GdVO4 [P4/nbm] by HSE06 (remark: without LO-TO splitting) → highest Γ-point phonon frequency 850 1/cm; vs experimental value: GdVO4 (I41/a): highest zone-centre phonon 830 cm⁻¹ (Raman)
rhombohedral ordered Al0.5Ga0.5N [#160], -0.8% biaxial strain in the (0001) plane by r2SCAN (remark: without LO-TO splitting) → highest Γ-point phonon frequency 809 1/cm
PbSn4SeTe4 [I4mm] by MACE-MPA-0 (machine-learned potential) (remark: without LO-TO splitting) → highest Γ-point phonon frequency 139 1/cm
cubic Ir7Ru [#225] by PBEsol (remark: without LO-TO splitting) → highest Γ-point phonon frequency 208 1/cm
hexagonal GaNiTi [#189] by r2SCAN (remark: without LO-TO splitting) → highest Γ-point phonon frequency 273 1/cm
tetragonal Co5Rh [#123] by SevenNet-l3i5 (machine-learned potential) (remark: without LO-TO splitting) → highest Γ-point phonon frequency 242 1/cm
trigonal YLa5O9 [#156] by r2SCAN (remark: without LO-TO splitting) → highest Γ-point phonon frequency 546 1/cm
KAlSiO4 [I-4] by PBEsol (remark: without LO-TO splitting) → highest Γ-point phonon frequency 997 1/cm
tetragonal MgNa2SiSe4 [#121] by r2SCAN (remark: without LO-TO splitting) → highest Γ-point phonon frequency 420 1/cm
rhombohedral MoTaC2 [#160] by PBEsol (remark: without LO-TO splitting) → highest Γ-point phonon frequency 725 1/cm
trigonal Zn2AgAu2Ca [#164], -2% biaxial strain in the (0001) plane by PBEsol (remark: without LO-TO splitting) → highest Γ-point phonon frequency 202 1/cm
C49 HfGe2, -1.5% biaxial strain in the (001) plane by PBEsol (remark: without LO-TO splitting) → highest Γ-point phonon frequency 243 1/cm